According to HSE06, Ta substituting for In in wurtzite InN (P63mc) (1 in 18) has a calculated max. energy gap near E_F of 0.693 eV and a calculated gap between the highest occupied and lowest unoccupied levels of 0.000 eV. Experimentally, undoped InN (P63mc) has a band gap of 0.7 eV (300 K, direct).

According to RS-DDH, copper at the tin position (site 2 of 5) in Sn7ZnO8 (Amm2, orthorhombic) (site fraction 1/14) has a calculated max. energy gap near E_F of 1.550 eV, a calculated gap between the highest occupied and lowest unoccupied levels of 1.550 eV, a total spin moment m_s of the cell of 1 μ_B and a maximum spin magnetic moment on a single atom of 0.694 μ_B.

According to HSE06, Ag substituting for Pb (site 3 of 4) in Pb4Sn3S7 (C2) (1 in 8) has a calculated max. energy gap near E_F of 0.233 eV and a calculated gap between the highest occupied and lowest unoccupied levels of 0.000 eV.

According to HSEsol, chalcopyrite magnesium silicon arsenide has a calculated max. energy gap near E_F of 1.769 eV and a calculated gap between the highest occupied and lowest unoccupied levels of 1.769 eV. In experiments on it, the band gap is 1.83 eV.

According to r2SCAN, antimony at the boron position in Mg3BN3 (magnesium boronitride) (P63/mmc, hexagonal) (site fraction 1/6) has a calculated max. energy gap near E_F of 1.178 eV and a calculated gap between the highest occupied and lowest unoccupied levels of 1.178 eV.

According to HSEsol, In3Ga2AlAs6 (Pmm2, orthorhombic) has a calculated max. energy gap near E_F of 0.845 eV and a calculated gap between the highest occupied and lowest unoccupied levels of 0.845 eV.

At the TASK level, selenium at the germanium position in Ge2N2O (Cm, monoclinic) (site fraction 1/12) shows a calculated max. energy gap near E_F of 3.158 eV and a calculated gap between the highest occupied and lowest unoccupied levels of 3.158 eV.

At the HSE06 level, a neutral antimony vacancy (site 2 of 2) in a sheet of Sb2S3 (diantimony trisulfide) (30-atom supercell) shows a calculated max. energy gap near E_F of 0.878 eV.

At the HSE06 level, Sn substituting for Sb (site 6 of 8) in In2Ga3Al3Sb8 (P1) (1 in 16) (remark: doubtful: the k-mesh, or the interpolation on it, may be too coarse) shows a calculated max. energy gap near E_F of 0.411 eV.

According to r2SCAN+D3(BJ), β-gallium monoselenide (P63/mmc, hexagonal) has a calculated max. energy gap near E_F of 1.497 eV and a calculated gap between the highest occupied and lowest unoccupied levels of 1.497 eV. Measurements on it find a band gap of 2.01 eV (295 K, photoluminescence peak).

According to DSH+SOC, germanium at the silicon position (site 1 of 5) in Ti3Si5C8 (R3m, rhombohedral) (with 5% germanium) has a calculated max. energy gap near E_F of 1.615 eV and a calculated gap between the highest occupied and lowest unoccupied levels of 1.615 eV.

At the DSH level, vanadium at the hafnium position in tetragonal hafnium(IV) oxide (site fraction 1/16) shows a calculated max. energy gap near E_F of 5.101 eV, a calculated gap between the highest occupied and lowest unoccupied levels of 5.101 eV, a total spin moment m_s of the cell of 1 μ_B and a maximum spin magnetic moment on a single atom of 0.852 μ_B. Experimentally, undoped HfO2 (amorphous) has a band gap of 5.7 eV (electron energy loss spectroscopy).

At the HSE06 level, AcZn2PN4 (I-42m, tetragonal) shows a calculated max. energy gap near E_F of 2.699 eV and a calculated gap between the highest occupied and lowest unoccupied levels of 2.699 eV.

At the PBEsol level, a neutral S vacancy (site 2 of 4) in a sheet of ScPS4 (36-atom cell) shows a calculated max. energy gap near E_F of 1.384 eV and a calculated gap between the highest occupied and lowest unoccupied levels of 1.384 eV.

At the HSE06 level, CoSb2-type iridium dinitride shows a calculated max. energy gap near E_F of 1.179 eV and a calculated gap between the highest occupied and lowest unoccupied levels of 1.179 eV.

At the HSE06 level, SrTaNO2 (I4cm, tetragonal) shows a calculated max. energy gap near E_F of 2.815 eV and a calculated gap between the highest occupied and lowest unoccupied levels of 2.815 eV. When SrTaNO2 (tetragonal perovskite, I4/mcm) is measured, the band gap is 2.1 eV (powder, diffuse reflectance).